DFT results

Experimentally, bulk InSb (zinc blende, F-43m) has a band gap of 0.24 eV. PBE gives the (110) surface of zinc-blende InSb (F-43m) (13.8 Å film) a theoretical smallest direct gap of 0.544 eV.
PBE predicts that the (100) surface of MgHg2 (I4/mmm) (9.8 Å film) has a mean distance to the nearest neighbour of 2.963 Å, a distance between the film's outermost nuclei of 8.245 Å and a shortest distance between two atoms of 2.924 Å.
r2SCAN predicts that a neutral Pb vacancy (V_Pb) in Pb₂SSe (No. 166) (28-atom cell, from the pure elements) (remark: doubtful) has a formation energy of 2.23 eV.
rev-vdW-DF2 gives Ga substituting for Sn in TaSnSe4 (P2/m) (1 in 4) a density of states within about 0.4 eV of the Fermi level of 0.346 states/eV per atom.
PBE+D3 predicts that the InGaPSb(112̄0) surface (No. 160) (6.4 Å film) has a surface energy of 0.68 J/m2.
SevenNet-0 (machine-learned potential) predicts that GaBP₂ (No. 115) (remark: doubtful: the cell and its end members may not have kept one structure) has an energy of mixing from BP and GaP in the F-43m structure of 179.4 meV/atom.
PBEsol predicts that the TaNbCN(112̄0) surface (No. 160) (4.7 Å film) has a work function of 4.19 eV.
PBE predicts that the TiVSi₂(010) surface (No. 65) (8.4 Å film) (remark: doubtful: it includes the strain energy of another functional's geometry) has a surface energy of 1.27 J/m2.
PBE predicts that Y₂Sc₂AlInN₆ (No. 5) has a density of 5.477 g/cm³, a mean distance to the nearest neighbour of 2.192 Å, a lattice constant a of 5.697 Å, a lattice constant b of 9.803 Å, a lattice constant c of 5.694 Å and a β of the conventional cell of 109.8 °.
PBE gives the MgCdZn₂S₄(112̄0) surface (No. 156) (7.9 Å film) a surface energy of 0.37 J/m2.
PBEsol gives a neutral Ti-on-Ta antisite (site 1 of 2) in Ti2NbTa2C5 (Cm) (30-atom cell) a density of states within about 0.4 eV of the Fermi level of 0.307 states/eV per atom.
When bulk Ag (Fm-3m) is measured, the band gap is 0 eV (a metal, no gap). LDA predicts that the hcp silver(112̄0) surface (7.3 Å film) has a theoretical band gap of 0.00 eV.
PBEsol gives the (001) surface of V3Si4As2 (C222) (19.3 Å film) a mean distance to the nearest neighbour of 2.447 Å, a distance between the film's outermost nuclei of 17.50 Å and a shortest distance between two atoms of 2.388 Å.
PBE predicts that HfTiSi₂ (No. 11) has a density of states within about 0.2 eV of the Fermi level of 0.289 states/eV per atom.
PBEsol gives a neutral Ta vacancy (V_Ta) in K₃Ta₂NbO₉ (No. 123) (30-atom cell) a mean outward shift of the defect site's first shell of neighbours of 0.077 Å and a largest shift of a host atom of 0.131 Å.
LDA gives BaCP2 (R-3m) (remark: doubtful: it includes the strain energy of another functional's geometry) a formation energy of 0.01 eV/atom.